## lutetium oxysulphide (P-3m1, trigonal), temperature: 300, carriers: holes, doping: 19
derived from HSE06 and from r2SCAN's bands with HSE06's correction to the gap (with spin-orbit coupling) results
calculated band gap including spin-orbit coupling: 4.12 eV
expt.: band gap 4.48 eV (powder, diffuse reflectance)

## BaPdBi (P-6m2)
phonons alone in PBEsol, at 300 K results
electron mean free path at 300 K: 3.3 nm

## zinc metasilicate (R-3c, rhombohedral)
a calculation of effective masses (r2SCAN on HSE06's structure, without spin-orbit coupling) results
average effective mass of holes: 2.15 m0
electron DOS mass: 0.35 m0
lightest principal electron mass: 0.34 m0
largest principal value of the conduction-band effective mass tensor: 0.40 m0
energy separation to the next conduction band at the CBM: 1.52 eV
hole DOS mass: 3.50 m0

## Ti2ReC3 (P6_3/mmc, hexagonal)
DFT-r2SCAN results
volume: 10.0 Å³ per atom

## HfReSi (P-62m, hexagonal)
rev-vdW-DF2 results
calculated density: 13.85 g/cm³
formation energy ΔE_cp relative to the most competing phases: -195 meV atom⁻¹
density of states at the Fermi level: 0.24 per eV per atom

## Ta2N3 (P-4m2, tetragonal)
DFT-PBEsol results
volume: 10.1 Å³ per atom

## BaOs4P4H (Amm2, orthorhombic), non-spin-polarized
DFT-r2SCAN results
formation energy per atom: -0.45 eV/atom

## NaBa2MnH6 (Fm-3m, cubic)
DFT-r2SCAN results
remark: the magnetic order is undecided
magnetic moment per atom: 0.40 μB per atom

## cubic sodium tungsten bronze Na3W4O12 (Im-3, cubic)
DFT-PBEsol results
average linear CTE at 300 K from full quasi-harmonic PBEsol calculations: 9.8 ppm/°C
magnitude ratio of negative to positive mode contributions to the CTE at 300 K (PBEsol): 2 %
PBEsol thermal pressure coefficient between 300 and 1000 K: 4.78 MPa/K

## MgPd5In3Si (R3m, rhombohedral), wavelength: 800, thickness: 10
PBEsol, from the optical spectrum results
conduction-electron plasma energy: 6.37 eV

## Sc2PdPt (Fm-3m, cubic)
DFT-r2SCAN results
formation energy per atom: -1.13 eV/atom

## zircon-type hafnium(IV) silicate, gap: G0W0
the Bethe-Salpeter equation (on r2SCAN's bands) results
E_b^BSE (lowest singlet exciton): 1.186 eV
E(first non-dark singlet) − E(S_1): 0.000 meV
exciton singlet–triplet splitting: 127.2 meV

## dibasic sodium phosphate (Pmn2_1, orthorhombic)
DFT-HSE06 results
calculated direct gap E_g^dir: 6.23 eV

## Ca4In2N (Cmmm, orthorhombic)
PBEsol with the coupling to phonons results
electronic specific heat coefficient γ: 7.25 mJ/(mol K²)

## LiBiSnI6 (P312, trigonal)
r2SCAN+rVV10 results
magnetic moment per atom: 0.00 μB per atom

## Lu2Ir2Ge (Immm, orthorhombic)
r2SCAN+rVV10 results
formation energy per atom: -0.93 eV/atom